rock-salt AgCl (space group Fm-3m) / GW (G₀W₀@PBE) / theoretical E_g: 2.18 eV; vs observed: band gap = 3.25 eV (0 K, indirect)
rock salt NaCl (space group Fm-3m) / GW (G₀W₀@PBE) / theoretical E_g: 8.16 eV; vs observed: band gap = 9.1 eV
Mg2ScNbO6 (space group P4/mmm) / WC / theoretical E_g: 1.10 eV
ordered Ba0.5Ca0.5TiO3 (space group P4/mmm) / LDA+U / theoretical E_g: 2.03 eV
YNbO4 (space group P2/c), +2.4% biaxial strain in the (001) plane, other dimensions held / PBEsol / theoretical E_g: 3.38 eV; vs observed: unstrained YNbO4 (monoclinic fergusonite, C2/c): band gap = 4.55 eV (powder, UV-vis diffuse reflectance)
HgGeSeTe (space group P4/mmm), lattice parameters set to HgSnSeTe values / PBEsol / theoretical E_g: 0.00 eV
ordered Ba2Hf1.5Zr0.5O5S (space group P4mm), +2% equibiaxial strain in (001) / HSE06@PBE / theoretical E_g: 3.48 eV
SnO (space group Cmc21) / rev-vdW-DF2 / theoretical E_g: 1.33 eV; vs observed: SnO (P4/nmm): band gap = 0.7 eV (indirect, optical absorption)